At the r2SCAN level, a substitutional Pt impurity at the Ni site (PtNi) (next to 2 Au, 6 In and 2 Ni) in NiAuIn₂ (C2/m) (11.1% Pt substitution) shows a N(E) within ~0.4 eV of EF of 0.382 states/eV per atom. At the PBE+D3 level, Hg₂ZnTe₃ (Imm2) shows an atomic volume of 33 Å^3/atom. At the RPBE level, Ag₂CuSn (Pmmn) shows an atomic volume of 19 Å^3/atom. According to PBE, a neutral Si vacancy defect (VSi) (site 2 of 5) in TaSi₅C₆ (P3m1) (48 atoms per supercell, pure elements as reference) has a formation energy E_f of 5.4 eV. According to PBEsol, the (100) facet of nickel monosilicide (NiSi) (Pmmn) (10.4 Å thick) has an E_surf of 1.8 J m-2. According to PBE, the PbSnSSe (112̄0) surface (R3m) (8.5 Å thick) has an E_vac − E_VBM of 4.5 eV. According to r2SCAN, cesium nickel chloride (CsNiCl₃) (P6₃/mmc) has a maximum spin magnetic moment on a single atom of 1.582 Bohr magnetons. Experimentally, CsNiCl3 (P63/mmc) has an ordered moment of 1 μB (hexagonal, for Ni, 1.6 K). According to optB88-vdW, the (100) facet of zirconia (ZrO₂) (Pca2₁) (7.9 Å thick) has a calculated electronic band gap of 3.5 eV. In experiments on bulk ZrO2 (phase not stated), the band gap is 5.8 eV. At the PBEsol level, the TiFeSb (110) surface (F4̄3m) (4.2 Å thick) shows an E_surf of 1.6 J m-2. At the LDA level, a sheet of In2SeS (P-3m1) (2 layers) shows an electron band mass of 0.16 m_e. According to vdW-DF-cx, a neutral Ti antisite on the Si site (TiSi) (site 1 of 2) in HfTiSi₂O₈ (I4̄m2) (36-atom simulation cell) has a calculated max. energy gap near EF of 2.587 eV and a calculated ε(lowest unoccupied) − ε(highest occupied) of 2.587 eV. According to PBE, a neutral W-on-Zr antisite in ZrW2 (Fd-3m) (24-atom cell) has a N(E) within ~0.4 eV of EF of 0.497 states/eV per atom. At the LDA level, the CoNiSi₄ (100) surface (P4/nmm) (5.6 Å thick) shows a N(E) within ~0.2 eV of EF of 0.472 states/eV per atom. At the RPBE level, Ta₂NbSi₆ (C222) shows a calculated electronic band gap of 0.0 eV. At the SevenNet-0 (machine-learned potential) level, Ca₆SnGeO₂ (Fm3̄m) shows an atomic volume of 22 Å^3/atom. According to PW91, the alpha-titanium (0001) surface (P6₃/mmc) (13.8 Å thick) has a WF of 3.9 eV. When the (0001) surface of Ti (P63/mmc) is measured, the work function is 4.45 eV ((0001) face). At the PBE+D3(BJ) level, AsSbCl₃I₃ (P3) shows an atomic volume of 35 Å^3/atom. According to PBEsol, a neutral Al antisite on the Si site (AlSi) in CuAl₂SiN₄ (P6̄m2) (32-atom simulation cell) has a N(E) within ~0.4 eV of EF of 0.228 states/eV per atom. At the r2SCAN level, the (001) surface of PdSn4 (Ccce) (13.1 Å film) shows a WF of 4.4 eV. According to PBE+D3(BJ), an isolated sheet of HfSeTe (P3m1) (3-layer-thick film) (remark: doubtful) has a WF of 4.8 eV. According to PBEsol, S substituting for Se (4-fold site) in Ti3Se4 (P63/m) (1 in 16) has a N(E) within ~0.4 eV of EF of 0.555 states/eV per atom. According to PET-OMAD-S (machine-learned potential), a neutral Te antisite on the Cu site (TeCu) in stannite-type Cu₂ZnGeTe₄ (biaxially strained by -0.5% in the (001) plane (ordered-cell indices), supercell of 32 atoms, chemical potentials of the pure elements) has a formation energy E_f of 1.8 eV. At the PBE+D3 level, the CdIn (110) surface (P4/nmm) (6.7 Å thick) (remark: doubtful: it includes the strain energy of another functional's geometry) shows an E_surf of 0.6 J m-2. According to PBEsol, Nb₂CN (Pmmn) has a unit-cell parameter a of 3.126 angstrom, a lattice parameter b of 4.397 angstrom and a cell length c of 6.274 angstrom.